Simulation summary

We ran r2SCAN+rVV10 on rubidium thorium plutonium selenide (Rb2ThPuSe4) (space group P2/m, #10) and found that its formation energy is -1.82 eV/atom.
We ran r2SCAN+rVV10 on potassium cerium scandium selenide (K3Ce2ScSe6) (space group C2/m, #12) and found that its largest spin moment within a sphere is 1.01 μB.
We ran DFT-r2SCAN on intermetallic Ti4MnRu5 (space group P4/mmm, #123) and found that its bulk modulus is 216 GPa.
We ran DFT-r2SCAN on sodium cerium promethium sulfide (Na2CePmS4) (space group P2/m, #10) and found that its volume is 24.5 Å³/atom.
We ran DFT-r2SCAN on NaInF4 (space group P31) and found that its electrons per atom (filled shells, In 5s) is 0.4, its band centre from the valence band top (filled shells, In 5s) is -4.14 eV, its electrons per atom (filled shells, In 5p) is 0.5, its band centre from the valence band top (filled shells, In 5p) is -2.48 eV, its electrons per atom (filled shells, F 2p) is 5.7 and its band centre from the valence band top (filled shells, F 2p) is -1.28 eV.
When intermetallic Y4CrGa12 (space group Im-3m, #229) is calculated with DFT-r2SCAN, the states at the Fermi level is 0.33 per eV per atom.
When iron iridium silicide (Fe6IrSi) (space group P4/mmm, #123) is calculated with DFT-r2SCAN, the formation energy is -0.14 eV/atom.
We ran DFT-HSE06 on Rb2NbSe2S (space group C2/m, #12) and found that its theoretical band gap is 1.81 eV.
When intermetallic LaAgPb (space group P63mc, #186) is calculated with DFT-r2SCAN, the sunlight absorbed by an opaque piece is 46 %, the daylight through a 10 nm film is 20 %, the width of hyperbolic range is 0.00 eV and the mean interband ε2 from 800 to 2500 nm is 19.
When samarium copper tin sulfide (Sm3CuSnS7) (space group P63, #173) is calculated with DFT-r2SCAN, the bulk modulus is 61 GPa.
We ran r2SCAN+rVV10 on altaite (lead monotelluride) and found that its shear modulus is 27.6 GPa, its Young's modulus is 68.6 GPa, its Poisson ratio is 0.25, its density is 8.13 g/cm³, its hydrostatic bulk modulus is 44.9 GPa and its universal anisotropy index is 2.6. As measured, PbTe (Fm-3m) has a shear modulus of 22 GPa (cubic, 293 K, polycrystal average from single-crystal data), a Young's modulus of 58 GPa, a Poisson's ratio of 0.26, a density of 8.22 g/cm³ (rock-salt) and a bulk modulus of 45.6 GPa (rock salt, 0 K, ultrasonic wave velocity in single crystal).
When intermetallic Y4Pt3 (space group R-3, #148) is calculated with DFT-r2SCAN, the interband ε2 (0.5 eV) is 70, the interband ε2 (0.75 eV) is 54, the interband ε2 (1 eV) is 45, the interband ε2 (1.25 eV) is 33, the interband ε2 (1.5 eV) is 25 and the interband ε2 (2 eV) is 15.
We ran DFT-r2SCAN on Ca2MnIr3Ge4 (space group P-4m2) and found that its elastic constant (C11) is 148 GPa, its elastic constant (C12) is 99.5 GPa, its elastic constant (C13) is 112 GPa, its elastic constant (C33) is 185 GPa, its elastic constant (C44) is 48.0 GPa and its elastic constant (C66) is 37.4 GPa.
We ran r2SCAN+U on NaMnBO3 (space group C2/c, #15) and found that its volume is 10.8 Å³/atom.
When niobium cobalt silicide (Nb3Co2Si) (space group Fd-3m, #227) is calculated with DFT-r2SCAN, the net magnetic moment is 0.40 μB/atom.
When francisite-type BiCu3O2(SeO3)2Br is calculated with r2SCAN+U+rVV10, the field gradient Vzz (Bi) is -38.2 ×10²¹ V/m², the field gradient's asymmetry (Bi) is 0.82, the quadrupole coupling size (Bi) is 390 MHz, the highest NQR line (Bi) is 61.3 MHz, the field gradient Vzz (Se) is -37.0 ×10²¹ V/m² and the field gradient's asymmetry (Se) is 0.09.